Calculated properties

| compound | space group | case | measured | method | remark | result |
|---|---|---|---|---|---|---|
| 1T-palladium ditelluride | - | - | - | rev-vdW-DF2 | doubtful | average v$_F$ 6.073 10⁵ m/s; energy relative to the pyrite phase -41.12 meV atom⁻¹ |
| TlGaBi2 | P4/mmm | +1.6% uniaxial strain along [100], other dimensions held | - | LAK | doubtful | average v$_F$ 6.220 10⁵ m/s |
| hcp Mg | P63/mmc | at 1.5 GPa | Mg (P63/mmc) at ambient pressure: melting point 923 K (CRC Handbook value) | r²SCAN | - | average v$_F$ 10.09 10⁵ m/s; melting point 1133 K |
| tin antimonide | P4/mmm | -0.75% uniaxial deformation along [110] | - | WC | doubtful | average v$_F$ 11.73 10⁵ m/s |
| lithium nickel oxide | C2/m | - | - | PBEsol | - | average v$_F$ 1.421 10⁵ m/s; largest local spin magnetic moment μ$_{spin}$ 0.729 μB |
| TiRuNiAl | P4mm | - | - | PBE | doubtful | average v$_F$ 3.586 10⁵ m/s |
| RuGe | P63/mmc | started as NiAs type | - | SCAN | doubtful | average v$_F$ 2.071 10⁵ m/s |
| hcp nickel | - | - | - | r²SCAN | doubtful | average v$_F$ 2.535 10⁵ m/s |
| zirconium nitride | P6$_3$/mmc | - | - | LAK | doubtful | average v$_F$ 5.100 10⁵ m/s |
| CuGaO2 | I4mm | at 16 GPa | - | r2SCAN+D3(BJ)-ATM | - | average v$_F$ 6.070 10⁵ m/s |
| Y$_2$RhZn | P4/mmm | ε$_{biax}$ = -3% in the (001) plane | - | PBEsol | doubtful | average v$_F$ 3.448 10⁵ m/s |
| fluorite-type PtSn$_2$ | - | - | - | PBE | doubtful | average v$_F$ 8.879 10⁵ m/s |
| LiCu$_2$ | I4/mmm | - | - | PBEsol | doubtful | average v$_F$ 8.035 10⁵ m/s |
| VPt3 | Pm-3m | - | - | r²SCAN | doubtful | average v$_F$ 3.121 10⁵ m/s |
| InGaAs2 | R-3m | - | - | PBE | doubtful | average v$_F$ 7.809 10⁵ m/s |
| PbTaGe$_2$ | Pmm2 | - | - | PBE | - | average v$_F$ 3.587 10⁵ m/s |